DFT results

We ran r2SCAN+rVV10 on Mg3ZnSe4 (space group Pmn21) and found that its ΔHf is -1.29 eV/atom.
When orthorhombic MnScB₄ (space group Cmmm, no. 65) is calculated with r²SCAN, the ΔHf is -0.71 eV/atom.
When In16SnSe8S15 (space group Cm) is calculated with HSEsol, the ΔHf is -0.57 eV/atom.
When Pd2Pt2Cu (space group R-3m) is calculated with r²SCAN, the ΔHf is -0.04 eV/atom.
When orthorhombic AuPd₂As₆ (space group Pca2₁, no. 29) is calculated with r²SCAN, the ΔHf is -0.23 eV/atom.
When ZrAl2 (space group Fd-3m) is calculated with r²SCAN, the ΔHf is -0.60 eV/atom. As measured, ZrAl2 (P63/mmc) has a formation enthalpy of -147 kJ/mol, or -0.5079 eV/atom (298.15 K, value recommended from a review of earlier thermodynamic measurements).
When monoclinic Al₅Ti₁₈Ge₇N₉ (space group Cm, no. 8) is calculated with r²SCAN, the ΔHf is -1.17 eV/atom.
We ran r²SCAN on orthorhombic ordered CdTe₀.₅S₀.₅ (space group Pmc2₁, no. 26) and found that its ΔHf is -0.65 eV/atom.
When NaInHfTeSe6 (space group C2) is calculated with r2SCAN+rVV10, the ΔHf is -0.83 eV/atom.
When tetragonal Sc₈Si₅ (space group I4/mcm, no. 140) is calculated with r²SCAN, the ΔHf is -0.75 eV/atom.
When LaY3Al4O12 (space group Pm) is calculated with r²SCAN, the ΔHf is -3.61 eV/atom.
We ran r²SCAN on cubic Ir₃Cr (space group Pm3̄m, no. 221) and found that its ΔHf is -0.25 eV/atom.